First-principles data

compound  symmetry  system  experimental value  theory  remark  result
ordered Ga₀.₂₅Al₀.₇₅P₀.₅Sb₀.₅  P4̄m2  -  -  DFT (PBE)  -  lowest optical phonon frequency at Γ (imaginary shown as negative) 50.09 cm⁻¹
zirconium silicate  P4̄m2  -  ZrSiO4 (body-centred tetragonal, I41/amd): band gap = 6.5 eV (approximate experimental value)  DFT (PBE)  -  calculated Eg 2.08 eV
zinc indium selenide  Fmm2  -  -  PBE+D3  doubtful: it includes the strain energy of another functional's geometry  energy relative to the I4̄ ordering 3.708 meV per atom
ordered GeSe₀.₃₇₅Te₀.₆₂₅  Cm  ε_biax = +1.5% in the (001) plane  -  PET-OMAD-S (machine-learned potential)  -  atomic volume 25.0 A^3/atom
ScAuSi  P6̄m2  -  volume = 17.42 Å³/atom (diffraction)  DFT (PBE)  -  atomic volume 17.9 A^3/atom
WSeTe  -  two-dimensional (2D) nanosheet, isotropic in-plane strain of +3%  -  DFT (PBE)  -  lowest optical phonon frequency at Γ (imaginary shown as negative) 133.7 cm⁻¹
Ag  Im-3m  -  Ag (Fm-3m): volume = 16.87 Å³/atom (diffraction)  optB88-vdW  -  atomic volume 18.4 A^3/atom
In3Al3P3Sb2As  Aem2  -  -  PET-MAD-S 1.6 (machine-learned potential)  -  Hill-averaged shear modulus GH 31.66 GPa; Young's modulus (Voigt–Reuss–Hill average) 80.61 GPa; frequency of the highest optical mode at Γ in the computed cell 412.7 cm⁻¹; energy relative to the Pmm2 ordering -12.88 meV per atom; Poisson's ratio from the Hill-averaged bulk and shear moduli 0.273; Vickers hardness (empirical model) 4.780 GPa